Computed values

Calculations on antiperovskite Sc3InN (-2.4% uniaxial strain along [110]) with r²SCAN yield a cell volume per atom of 17.4 Å³ per atom. In the lab, unstrained Sc3InN (Pm-3m) shows a volume of 17.60 Å³/atom (diffraction).

Calculations on V4AuC2P [P-6m2, hexagonal] with GGA-PBEsol yield a wavenumber of the lowest-lying optical phonon at the Brillouin zone centre (negative if imaginary) of 78.25 cm^-1, an ab-plane electron-phonon resistivity at 300 K of 36.77 μΩ·cm, a c-axis resistivity due to electron-phonon scattering at 300 K of 34.18 μΩ·cm, a dimensionless electron–phonon coupling λ_el-ph of 0.398 and an electronic mean free path at T = 300 K of 3.934 nm.

With r²SCAN, we obtain for copper zinc silicon sulfide [Pc, monoclinic] (+2.4% biaxial strain in the (100) plane) (remark: without LO-TO splitting) a highest Γ-point phonon frequency of 495 cm^-1.

Calculations on SnGeO4 [Cmmm] (+3% biaxial strain in the (001) plane, other dimensions held) with B1WC yield a calculated direct band gap of 2.019 eV.

With rVV10, we obtain for NbZnI4 [C2/m] a cell volume per atom of 32.8 Å³ per atom.

Calculations on CuNiSi4 [R-3m, rhombohedral] with GGA-PBEsol (remark: without LO-TO splitting) yield a highest Γ-point phonon frequency of 352 cm^-1.

Calculations on KAlSbH [R3m, rhombohedral] (+2% biaxial strain in the (0001) plane) with HSE yield a calculated direct band gap of 2.409 eV.

Calculations on Zr3O2S [P63/mmc] with LDA yield a DOS within ~0.4 eV of E_F of 0.509 states/eV per atom.

Calculations on MgPbP2 [I-42d, tetragonal] with LDA yield a bulk elastic modulus of 57 GPa.

Calculations on BaFBr [P4/nmm, tetragonal] (on the lattice of SrFBr) with HSE yield a calculated direct band gap of 5.636 eV. Experiment gives unstrained BaFBr (P4/nmm) a band gap of 8.3 eV (excitation spectrum threshold).

Calculations on PtAu [P6_3/mmc, hexagonal] with r²SCAN yield a ρ_0λ within the basal plane of 7.388 10⁻¹⁶ Ω m², a product of resistivity and electron mean free path along the c direction of 12.80 10⁻¹⁶ Ω m² and an energy relative to the CuPt-type phase of 15.56 meV/atom.

Calculations on Al3BSbAs3 [Amm2, orthorhombic] with mBJ (remark: doubtful) yield an electron effective mass m* of 0.27 m_0.

Calculations on silver aluminium sulfide [P3m1, trigonal] (+2.25% shear strain between [0001] and [11-20]) with vdW-DF3-opt2 yield a strain-induced change in total energy of 0.483 meV/atom and a shearing stress of 0.468 GPa.

With r2SCAN+SOC, we obtain for SrGa2B2N [I4/mmm, tetragonal] (at 5 GPa) a cell volume per atom of 12.9 Å³ per atom.

With MACE-MPA-0 (machine-learned potential), we obtain for Ba3Ta2O8 [R-3m, rhombohedral] (remark: without LO-TO splitting) a highest Γ-point phonon frequency of 828 cm^-1.

Calculations on ordered PbS0.2Se0.4Te0.4 [R-3m, rhombohedral] with HSE yield a calculated direct band gap of 0.869 eV.

With r2SCAN+D3(BJ), we obtain for Li2Au2TiS4 [I-42m] a hole effective mass (harmonic mean over directions) of 0.571 m_0 and a highest Γ-point phonon frequency of the simulation cell of 421.2 cm^-1.

Calculations on ZrGeS3Se [Cmc2_1, orthorhombic] with vdW-DF3-opt1 yield a hole effective mass (harmonic mean over directions) of 0.490 m_0.

Calculations on hexagonal diamond tin [P6_3/mmc, hexagonal] (-0.5% biaxial strain in the (0001) plane) with r²SCAN (remark: without LO-TO splitting) yield a highest Γ-point phonon frequency of 194 cm^-1. Experiment gives Sn (β-Sn, I41/amd) a highest zone-centre phonon of 126.6 cm⁻¹ (Γ5 mode, zero-pressure value of fit to pressure data, Raman spectroscopy).

Calculations on Bi6WO12 [R-3] with GGA-PBEsol (remark: doubtful: two programs disagree under PBEsol) yield a static dielectric constant of 58.3.

With HSE, we obtain for La4Cu3Ge [Pmm2, orthorhombic] a calculated E_gap of 0.00 eV.

Calculations on V3Mo3N4 [P4mm, tetragonal] with HSE yield a cell volume per atom of 10.1 Å³ per atom.

Calculations on roquesite (copper indium sulfide) (-3% biaxial strain in the (001) plane) with GGA-PBEsol (remark: without LO-TO splitting) yield a highest Γ-point phonon frequency of 332 cm^-1. As measured, unstrained CuInS2 (I-42d) has a highest zone-centre phonon of 328 cm⁻¹ (infrared spectroscopy).

Calculations on CaYAgSe3 [Cmcm] (on the lattice of SrYAgSe3) with HSE yield a calculated E_gap of 2.16 eV.

Calculations on ordered Ge0.25Si0.75 [R-3, rhombohedral] (+0.5% biaxial strain in the (0001) plane) with Tersoff (force field) yield a cell volume per atom of 19.1 Å³ per atom.

Calculations on Ba2SrLa3Ca6 [I4mm] with MACE-MPA-0 (machine-learned potential) yield a cell volume per atom of 44.5 Å³ per atom.

With HSE, we obtain for LaCoAl5 [P4/mmm, tetragonal] a cell volume per atom of 18.3 Å³ per atom.

Calculations on In4Ga2As3Sb3 [P3m1, trigonal] with PET-MAD-S 1.6 (machine-learned potential) (remark: without LO-TO splitting) yield a highest Γ-point phonon frequency of 250 cm^-1.

Calculations on KC2N2Br [C2/m, monoclinic] with WC (remark: doubtful) yield an electron effective mass m* of 1.25 m_0.

Calculations on CeCuOSe [P4/nmm, tetragonal] with GGA-PBEsol (remark: without LO-TO splitting) yield a highest Γ-point phonon frequency of 445 cm^-1.

With HSE06+BSE, we obtain for Ca2CN2Cl2 [C2/m, monoclinic] a ground-state direct-exciton binding energy of 1.484 eV, a lowest dipole-allowed exciton energy of 5.319 eV and a n(589 nm) with excitonic effects of 1.935.

Calculations on RbNaTe [P4/nmm] with G0W0+BSE yield a n(589 nm) with excitonic effects of 2.209.